Calculated properties

PdSn4 (Ccce), +2% uniaxial strain along [100] | r²SCAN | lattice constant a: 6.613 Å | lattice constant b: 11.61 Å | lattice constant c: 6.346 Å | density: 7.922 g/cm³ | mean distance to the nearest neighbour: 2.815 Å | shortest distance from Pd to its first shell of neighbours: 2.815 Å; vs experiment: PdSn4 (Ccce): a = 6.442, b = 11.445, c = 6.389 Å (diffraction, on the paper's own axes)
SnPbCd₂Br₄I₄ (P1̄, No. 2) | HSE06 | computed band gap: 2.9 eV
Sr3Ca5Ni2S12 (R32), -2.4% biaxial strain in the (11-20) plane | r²SCAN | lattice constant c: 13.18 Å | density: 3.401 g/cm³ | mean distance to the nearest neighbour: 2.530 Å | shortest distance from Ca to its first shell of neighbours: 2.710 Å | longest distance from Ca to its first shell of neighbours: 3.693 Å | strain normal to the (11-20) plane: 2.115 %
MgPtNiIn (F4̄3m, No. 216) | LDA | density of states within about 0.2 eV of the Fermi level: 0.487 states/eV per atom | mean Fermi velocity: 6.939 10⁵ m/s
carbon dioxide-I, at 3 GPa | PET-OMat-S+D3(BJ) (machine-learned potential) | volume: 12 Å³/atom; vs experiment: CO2 (Pa-3) at ambient pressure: volume = 14.82 Å³/atom (150 K, diffraction)
ScTiFe₂C (P4/mmm, No. 123) | OFR2 | computed band gap: 0.0 eV
orthorhombic perovskite strontium molybdenum trioxide (Imma, No. 74), -0.8% biaxial strain in the (001) plane | HSE06 (remark: doubtful) | density of states within about 0.4 eV of the Fermi level: 0.301 states/eV per atom | energy relative to the unstrained cell: 1.642 meV/atom | mean in-plane stress, positive in tension: -2.667 GPa
AgZn₅ (P4/mmm, No. 123) | SOGGA | bulk modulus: 101 GPa
In₂Al₄As₃Sb₃ (P3m1, No. 156) | PBEsol | shear modulus (Hill average): 28.10 GPa | Young's modulus (Hill average): 72.27 GPa | elastic constant C11: 97.75 GPa | elastic constant C12: 38.45 GPa | elastic constant C13: 31.63 GPa | elastic constant C33: 107.1 GPa
LiSeO4 (P-1) | PBEsol | formation energy: -1.0 eV/atom
Cu2P2O7 (P21/c) | r²SCAN | volume: 11 Å³/atom; vs experiment: Cu2P2O7 (C2/m): volume = 10.91 Å³/atom (diffraction)
Fe₅WSi₄ (P4/mmm, No. 123) | HSE06 | density of states within about 0.2 eV of the Fermi level: 0.181 states/eV per atom | shear modulus (Hill average): 153.3 GPa | Young's modulus (Hill average): 393.6 GPa | elastic constant C11: 588.8 GPa | elastic constant C12: 148.6 GPa | elastic constant C13: 179.6 GPa
HfSnS₄ (C2/m, No. 12) | r2SCAN+D3(BJ) | computed smallest direct gap: 1.057 eV
Sc₄IrCoFe₂ (R3̄m, No. 166) | MACE-MPA-0 (machine-learned potential) | shear modulus (Hill average): 51.62 GPa | Young's modulus (Hill average): 136.3 GPa | elastic constant C11: 192.8 GPa | elastic constant C12: 91.19 GPa | elastic constant C13: 95.41 GPa | elastic constant C33: 185.4 GPa
TiNi₂Pt (P4/mmm, No. 123) | optB88-vdW (remark: doubtful: the average over energy may be far from the value at the Fermi level itself, and can even change the other way) | density of states within about 0.2 eV of the Fermi level: 0.356 states/eV per atom
Ti₄O₅ (I4/m, No. 87), +2% biaxial strain in the (100) plane | MS-B86bl | density of states within about 0.2 eV of the Fermi level: 0.449 states/eV per atom | energy relative to the unstrained cell: 7.697 meV/atom | mean in-plane stress, positive in tension: 7.327 GPa
Cd₂Zr₃O₈ (C2/m, No. 12), +0.5% biaxial strain in the (010) plane | PBEsol (remark: doubtful) | hole mass (harmonic mean over directions): 1.756 m_e
Ho₂CN₂O₂ (P3̄m1, No. 164), at 5 GPa | r²SCAN | net magnetic moment: 1.1 μB/atom
ordered Cs₀.₅Li₀.₅Te₀.₅Se₀.₅ (P3m1, No. 156) | sX-LDA | computed band gap: 0.4 eV
ZrWN₂ (P6̄, No. 174), -1% biaxial strain in the (0001) plane | MACE-MPA-0 (machine-learned potential) | volume: 11 Å³/atom
Cd₂OSe (I4̄2d, No. 122) | HSE06 | volume: 22 Å³/atom
B₅AlN₄P₂ (R3, No. 146), +1% biaxial strain in the (0001) plane, other dimensions held | TASK (remark: doubtful) | mean electron effective mass: 0.66 m_e
Li₂FeBr₅ (Cm, No. 8) | PBEsol | largest spin moment on one atom: 3.656 μB
PuGa (Pm3̄m, No. 221) | PBEsol | computed band gap: 0.0 eV
Ir₂Ni₄Ga₂C (P4/mmm, No. 123) | r²SCAN | density: 12.02 g/cm³ | mean distance to the nearest neighbour: 2.191 Å | lattice constant a: 3.759 Å | lattice constant c: 7.537 Å | mean distance from the Ga site to its 12 nearest neighbours: 2.663 Å
ordered Sr₀.₅Ca₀.₅Pt₂Sb₂ (P4mm, No. 99), +3% biaxial strain in the (001) plane | r²SCAN | lattice constant a: 4.821 Å | lattice constant c: 10.13 Å | density: 9.833 g/cm³ | mean distance to the nearest neighbour: 2.809 Å | shortest distance from Sb to its first shell of neighbours: 2.604 Å | longest distance from Sb to its first shell of neighbours: 2.726 Å
MgP₄O₈ (P1̄, No. 2) | r2SCANh | computed smallest direct gap: 1.705 eV | median energy of the optical transitions: 8.266 eV
Au4InSn2Sb (I4/mmm) | r2SCAN+rVV10 | formation energy: -0.1 eV/atom
Ca₄AgGeN₂ (Amm2, No. 38) | MACE-MPA-0 (machine-learned potential) | lowest optical phonon at the zone centre (negative if imaginary): 66.90 cm⁻¹
NpS2 (P4/nmm) | PBEsol | lowest optical phonon at the zone centre (negative if imaginary): 70.13 cm⁻¹
ReCr₈ (I4/mmm, No. 139) | r²SCAN | computed band gap: 0.0 eV
CsCl-type iron monoaluminide, +1.6% biaxial strain in the (111) plane, other dimensions held | HSE06 | net magnetic moment: 1.2 μB/atom